LDA predicts that half-Heusler NiTiSi (remark: without LO-TO splitting) has an ω_max(Γ) of 352 1/cm.

PET-OMAD-S (machine-learned potential) gives Ag2Au (P-3m1) (remark: without LO-TO splitting) an ω_max(Γ) of 161 1/cm.

PBEsol+D3 predicts that CuInSe2 (P-4m2) (+2% biaxial strain in the (001) plane) (remark: without LO-TO splitting) has an ω_max(Γ) of 222 1/cm. In the lab, unstrained CuInSe2 (I-42d) shows a highest zone-centre phonon of 212 cm⁻¹ (unpolarised far-infrared reflectivity).

PBEsol gives Pb2SnTiO6 (R3m) (remark: without LO-TO splitting) an ω_max(Γ) of 775 1/cm.

PET-OMat-S (machine-learned potential) gives CuCoTi2 (P4/mmm) (remark: without LO-TO splitting) an ω_max(Γ) of 293 1/cm.

SevenNet-0 (machine-learned potential) gives SnTi2CaO6 (Fm-3m) (remark: without LO-TO splitting) an ω_max(Γ) of 818 1/cm.

PBE predicts that SnLi2Pb (Fm-3m) (remark: without LO-TO splitting) has an ω_max(Γ) of 256 1/cm.

PET-OMat-S (machine-learned potential) gives Al2AsSb (P3m1) (remark: without LO-TO splitting) an ω_max(Γ) of 357 1/cm.

PET-MAD-S 1.6+D3(BJ) (machine-learned potential) gives Hf3Si3N8 (R-3m) (remark: without LO-TO splitting) an ω_max(Γ) of 922 1/cm.

PBEsol predicts that Ag2ScAu (Fm-3m) (remark: without LO-TO splitting) has an ω_max(Γ) of 213 1/cm.

GFN1-xTB (tight binding) gives zinc-blende Si0.5Ge0.5 (F-43m) (-0.75% (001) biaxial strain) (remark: without LO-TO splitting) an ω_max(Γ) of 338 1/cm. Experiment gives Si0.5Ge0.5 (diamond-type random alloy, Fd-3m) a highest zone-centre phonon of 490 cm⁻¹ (film, 300 K, Raman scattering).

PBEsol gives NbYPb2O6 (Fm-3m) (constrained to the Ba2YNbO6 lattice) (remark: without LO-TO splitting) an ω_max(Γ) of 798 1/cm.

LDA gives PbCdS2 (P4/mmm) (at a pressure of 4 GPa) (remark: without LO-TO splitting) an ω_max(Γ) of 243 1/cm.

r2SCAN gives rutile hafnia (remark: without LO-TO splitting) an ω_max(Γ) of 813 1/cm. As measured, HfO2 (P21/c) has a highest zone-centre phonon of 773 cm⁻¹ (Raman scattering).

SevenNet-l3i5 (machine-learned potential) gives Zr2HfN3 (Immm) (remark: without LO-TO splitting) an ω_max(Γ) of 477 1/cm.

PBEsol predicts that GaBiS3 (R3c) (remark: without LO-TO splitting) has an ω_max(Γ) of 315 1/cm.